SrCoIn$_{2}$ (Cmcm, #63) by DFT-PBEsol → formation energy from the elements -0.2 eV/atom
Na$_{3}$SeO$_{4}$H (P-43m, #215) by r²SCAN+D4 → mean atomic volume 14 A^3/atom
TaNbCu3In3 (P4mm) by r²SCAN+SOC → formation energy from the elements 0.2 eV/atom
Ge$_{3}$Ga$_{3}$Sb$_{3}$Se$_{2}$S (P31m, #157) by rVV10 → formation energy from the elements -0.2 eV/atom
WTi$_{4}$ (C2/m, #12) by OFR2 (remark: doubtful: it includes the strain energy of another functional's geometry) → formation energy from the elements 0.0 eV/atom
BaPdCdGa (R3m, #160), uniaxial [0001] strain of +2%, laterally clamped by PET-OMAD-S (machine-learned potential) → lowest Γ-point phonon frequency excluding acoustic modes (imaginary reported as negative) 60.80 1/cm
NbRe$_{4}$ (I4/mmm, #139) by r²SCAN+SOC → density of electronic states g(E) within roughly 0.2 eV on either side of the Fermi level 0.852 states/eV per atom
Cs2CdZnF6 (Fm-3m) by DFT (r2SCAN) (remark: without LO-TO splitting) → highest-frequency Γ mode without LO–TO splitting 453 1/cm
YAsO2F2 (P-4m2) by DFT (LDA) → m$_{h}$* (harmonic average over directions) 1.138 m₀
In2GaPSb2 (P3m1), on the lattice of In2GaAsSb2 by MACE-MPA-0 (machine-learned potential) (remark: without LO-TO splitting) → highest-frequency Γ mode without LO–TO splitting 298 1/cm
LaCuTe (P-6m2), on the lattice of LaPdTe by SG4 → density of electronic states g(E) within roughly 0.2 eV on either side of the Fermi level 0.238 states/eV per atom, average v$_{F}$ 3.394 10⁵ m/s, Drude plasma energy ħω_p averaged over directions 1.684 eV, Drude plasma frequency for light polarized in the basal plane 1.745 eV, intraband plasma frequency ω$_{p}$ (E ∥ c) 1.556 eV, ρ × λ (directional average) 74.32 10⁻¹⁶ Ω m²
rock-salt NbC (Fm-3m, #225) by DFT-PBEsol (remark: without LO-TO splitting) → highest-frequency Γ mode without LO–TO splitting 541 1/cm; vs experimental value: zone-centre TO phonon = 17 THz (zone-centre optical mode, TO and LO not distinguished)
ordered In$_{1.5}$Al$_{0.5}$O$_{3}$ (R3, #146) by DFT (r2SCAN) → lowest Γ-point phonon frequency excluding acoustic modes (imaginary reported as negative) 138.3 1/cm
BaY (Cmmm, #65) by DFT (LDA) → density of electronic states g(E) within roughly 0.2 eV on either side of the Fermi level 2.155 states/eV per atom, average v$_{F}$ 1.846 10⁵ m/s
MoTaNb$_{2}$W$_{4}$ (C2/m, #12) by DFT-PBEsol → density of electronic states g(E) within roughly 0.2 eV on either side of the Fermi level 0.469 states/eV per atom, G$_{VRH}$ 109.7 GPa, Hill Young's modulus E$_{H}$ 289.6 GPa, Poisson's ratio ν$_{H}$ in the Hill approximation 0.320, speed of sound (longitudinal, polycrystalline) 5.196 km/s, polycrystalline shear wave velocity 2.674 km/s
TaV$_{2}$Mn (Immm, #71) by MACE-MPA-0 (machine-learned potential) → bulk modulus B 204 GPa
In (Cmcm, #63) by vdW-DF-C09 (remark: doubtful) → average v$_{F}$ 13.30 10⁵ m/s
TaVAu$_{10}$ (Imm2, #44) by DFT-PBEsol (remark: not the ground state) → bulk modulus B 178 GPa
Rb$_{2}$HOCl (P2$_{1}$/m, #11) by MACE-MPA-0 (machine-learned potential) → mean atomic volume 26 A^3/atom
Rb$_{2}$SO$_{2}$F$_{4}$ (I4/mmm, #139) by DFT-PBEsol → Debye temperature from elastic constants 208.6 K
Sc3CuO6 (P-1) by DFT-PBEsol → formation energy from the elements -2.8 eV/atom
PtAl4Ge (P4/mmm) by PET-OMat-S (machine-learned potential) → G$_{VRH}$ 26.65 GPa, Hill Young's modulus E$_{H}$ 72.48 GPa, elastic stiffness coefficient c$_{11}$ 134.3 GPa, elastic stiffness coefficient c$_{12}$ 73.78 GPa, elastic stiffness coefficient c$_{13}$ 74.93 GPa, elastic stiffness coefficient c$_{33}$ 86.54 GPa
beta-BeO by DFT (LDA) → calculated E$_{g}$^dir 7.415 eV; vs experimental value: BeO (wurtzite, P63mc): band gap = 10.6 eV
CaCd$_{7}$O$_{8}$ (P3m1, #156) by r²SCANh+SOC → calculated E$_{g}$^dir 1.334 eV